First-principles data

Formula; Space group; Functional; Volume per atom [Å³ per atom]; measured
CuNiCaSi2; I-4m2; r2SCAN meta-GGA; 15.6; -
TlLi2I2Br; P-4m2; r2SCAN+rVV10; 31.0; -
PbLi2RbF5; P4/mmm; r2SCAN meta-GGA; 13.9; -
MoZr; Imma; r2SCAN meta-GGA; 18.9; -
Pt2Ca3; R-3; r2SCAN meta-GGA; 25.0; -
Ag2RbPS4; I-42m; r2SCAN meta-GGA; 23.4; -
CoO2F2; P2/c; r2SCAN+U+rVV10; 13.6; -
MgFeRh4Al2; P4/mmm; r2SCAN meta-GGA; 13.5; -
Pa2I8Cl; C2/m; r2SCAN+rVV10; 49.5; -
Ga2Rb2P2S9; Pmn2_1; r2SCAN+rVV10; 26.9; volume 27.26 Å³/atom (293 K, diffraction)
Mo5V5Si6; Amm2; r2SCAN meta-GGA; 13.5; -
ZnPd2Y8; C2/m; r2SCAN meta-GGA; 27.0; -
ordered Ba0.5Ca1.5Zn; C2/m; r2SCAN meta-GGA; 35.9; -
InLuBr6; C2; r2SCAN+rVV10; 31.8; -
AgTlSO4; P6_3; r2SCAN meta-GGA; 17.1; -
Ag3SiP7; P2_1/m; r2SCAN meta-GGA; 18.8; -